First-principles data

NbMoSe4 (P-6m2, hexagonal), neutral molybdenum vacancy defect (VMo), supercell of 24 atoms | r2SCAN+D3(BJ) | mean radial displacement of the defect's first coordination shell (positive outward): 0.026 Å | maximum change in position of a host atom: 0.063 Å
ScIn3O6 (R3, rhombohedral), lead incorporated on the indium sublattice (PbIn) (site 3 of 3), on 1 of 12 sublattice sites | PET-OMat-S (machine-learned potential) | substitution energy E_sub: 2.2 eV
CsCaBrCl2 (P4/mmm, tetragonal) | GGA-PBE | average volume per atom: 35 Å³ per atom
InGa4YN6 (P3m1, trigonal), carbon incorporated on the nitrogen sublattice (CN) (site 3 of 6), on 1 of 18 sublattice sites | MACE-MPA-0+D3(BJ) (machine-learned potential) | substitution energy E_sub: 2.1 eV
MoSSe (Pnma, orthorhombic), neutral sulfur vacancy defect (VS), 24-atom supercell, referenced to the pure elements | optB88-vdW (remark: doubtful: it includes the strain energy of another functional's geometry) | E_form: 3.3 eV
ordered CdS0.8Se0.2(11-20) slab (R3m, rhombohedral), 6.3 Å thick layer | PET-OMAD-S (machine-learned potential) | surface energy σ: 0.4 J m-2
GeSe2 (Fdd2) | HSE06@PBE | calculated band gap E_g: 2.4 eV [measured: GeSe2 (amorphous): optical gap = 2.24 eV (298 K, approximate)]
Cu5NiAl2 (Pn-3m, cubic) | r²SCAN | formation energy: -0.2 eV atom⁻¹
Y2Ni2Ge, (100) surface slab, approximately 8 Å thick, indexed in the ordered unit cell, with Cu on the outermost Ni sites | r²SCAN | N(E) within ~0.2 eV of E_F: 0.690 states/eV per atom
Sc5Si3 (P63/mcm, hexagonal), titanium incorporated on the scandium sublattice (TiSc) (8-fold site), 5% Ti substitution | revPBE (remark: doubtful: the average over energy may be far from the value at the Fermi level itself, and can even change the other way) | N(E) within ~0.4 eV of E_F: 0.742 states/eV per atom
tetragonal FeTe (P4/nmm, tetragonal), nanosheet, thickness 1 layer | LDA | electron work function: 4.4 eV [measured: FeTe (P4/nmm): work function = 4.43 eV (film, 10 layers, (001) face, UPS)]
InBP2(11-20) slab (R3m, rhombohedral), 5.5 Å thick layer | GGA-PBE | EA: 4.1 eV